{"formula": "monoclinic La₂YScO₆", "sg": "P2₁/c", "xc": "PBEsol", "calculated energy gap [eV]": 4.15}
{"formula": "orthorhombic CuBiS₂", "sg": "Fdd2", "xc": "optB88-vdW", "calculated direct band gap [eV]": 0.676, "expt.": "CuBiS2 (Pnma): band gap 1.65 eV"}
{"formula": "monoclinic SrSn₅Te₆", "sg": "C2/m", "xc": "r²SCAN", "unit cell dimension a [Å]": 7.915, "cell parameter along the b axis [Å]": 13.66, "c [Å]": 7.926}
{"formula": "monoclinic CdHg₂Zn₂Te₅", "sg": "C2", "xc": "AM05", "reciprocal of the direction-averaged inverse hole effective mass [m_e]": 0.097}
{"formula": "cubic double perovskite Sr₂AlTaO₆", "case": "strontium-site sodium (Na_Sr), 1 out of 8", "xc": "r²SCAN", "unit cell dimension a [Å]": 7.773, "avg. dopant–NN distance (12 neighbors) [Å]": 2.774, "relative variation of the volume per atom [%]": -0.521}
{"formula": "W4SeS7", "sg": "Cm", "xc": "HSE06+D3(BJ)", "remark": "doubtful: it includes the strain energy of another functional's geometry", "mixing energy relative to WSe₂ and WS₂ in the P63/mmc structure [meV per atom]": 2.774}
{"formula": "orthorhombic BaLaVO₄", "sg": "Cmcm", "xc": "HSEsol", "remark": "doubtful", "calculated energy gap [eV]": 0.64}
{"formula": "(010)-oriented orthorhombic TaWMo₂ surface", "sg": "Immm", "case": "4.5-Å-thick slab", "xc": "r²SCAN+SOC", "calculated energy gap [eV]": 0.00}
{"formula": "ZrFeNi2Pd2", "sg": "Imm2", "xc": "r²SCAN", "formation energy per atom [eV atom⁻¹]": -0.25}
{"formula": "MgCu5Ga2", "sg": "P4/mmm", "xc": "GAM", "mean density of states in a window of roughly ±0.4 eV centred on E_F [states/eV per atom]": 0.250}
{"formula": "M-YTaO₄", "sg": "C2/c", "case": "yttrium-site cerium (Ce_Y), 1 out of 4", "xc": "HSE06", "calculated widest gap in the density of states around E_F [eV]": 3.103, "calculated energy separation between the highest filled and lowest empty states [eV]": 2.311, "net μ_spin per cell [μ_B]": 1, "largest on-site spin moment [μ_B]": 0.963, "expt.": "undoped YTaO4 (C2/c): band gap 5.0 eV (transmittance)"}
{"formula": "Zn3S2Se", "sg": "Cmc21", "case": "(110) surface, 3.8 Å film", "xc": "vdW-DF2", "ionization energy [eV]": 6.44}
{"formula": "Hg2Zn3Te5", "sg": "R3m", "xc": "r²SCAN", "volume [Å³ per atom]": 31.2}
{"formula": "(100)-oriented tetragonal In₄GaAs₅ surface", "sg": "I4̄", "case": "19.0-Å-thick slab", "xc": "HISS", "ionization energy [eV]": 5.11}
{"formula": "tetragonal HfPd₂Ag", "sg": "P4/mmm", "xc": "PBEsol", "mean density of states in a window of roughly ±0.4 eV centred on E_F [states/eV per atom]": 0.346}
{"formula": "orthorhombic W₂NiB₂", "sg": "Immm", "case": "boron-site sulfur (S_B), 1 out of 14", "xc": "PBEsol", "mean density of states in a window of roughly ±0.4 eV centred on E_F [states/eV per atom]": 0.337}
{"formula": "Cu4Mg2SiGeSe3S5", "sg": "Cm", "xc": "PBEsol", "volume [Å³ per atom]": 19.9}
{"formula": "BaSrLaFeO6", "sg": "F-43m", "xc": "HSE06", "remark": "not the ground state", "largest on-site spin moment [μ_B]": 2.895}
{"formula": "B2 ZrCo", "sg": "Pm3̄m", "xc": "PBEsol", "remark": "not the ground state", "volume [Å³ per atom]": 15.5, "expt.": "volume 16.09 Å³/atom (diffraction)"}
{"formula": "(100)-oriented tetragonal Fe₂NiGa surface", "sg": "I4/mmm", "case": "6.9-Å-thick slab", "xc": "PET-OMat-S (machine-learned potential)", "surface formation energy [J/m2]": 2.01}
{"formula": "monoclinic Ga₆AlP₃As₄", "sg": "Cm", "case": "gallium-site lead (Pb_Ga) (site 3 of 6), 1 out of 18", "xc": "SevenNet-l3i5+D3(BJ) (machine-learned potential)", "substitutional energy [eV]": 1.51}
{"formula": "monoclinic TaMoS₃Te", "sg": "Pm", "case": "sulfur-site nitrogen (N_S) (site 1 of 6), 1 out of 12", "xc": "r²SCAN+D3(BJ)", "substitutional energy [eV]": 2.10}
{"formula": "orthorhombic Pt₂Pd₅Al", "sg": "Pbam", "case": "neutral interstitial nitrogen atom (Nᵢ), calculated in a cell of 32 atoms", "xc": "r²SCAN", "largest atomic shift in the host crystal [Å]": 0.380}
{"formula": "monoclinic Au₃Sn₂Ge₂", "sg": "C2/m", "xc": "rev-vdW-DF2", "mean density of states in a window of roughly ±0.2 eV centred on E_F [states/eV per atom]": 0.322}